Computed values

| crystal | space group | system | measured | functional | remark | ω_max(Γ) [cm⁻¹] |
|---|---|---|---|---|---|---|
| Zr2InN | P63/mmc | +0.75% biaxial strain in the (0001) plane | - | PBEsol | without LO-TO splitting | 519 |
| Al₃NbTi₂ | Cmmm | - | - | HSE06 | without LO-TO splitting | 328 |
| 3R-copper aluminum oxide | - | - | highest zone-centre phonon = 767 cm⁻¹ (delafossite, powder, Raman spectroscopy) | PBEsol | without LO-TO splitting | 752 |
| CoAu3 | R-3m | - | - | PBEsol | without LO-TO splitting | 234 |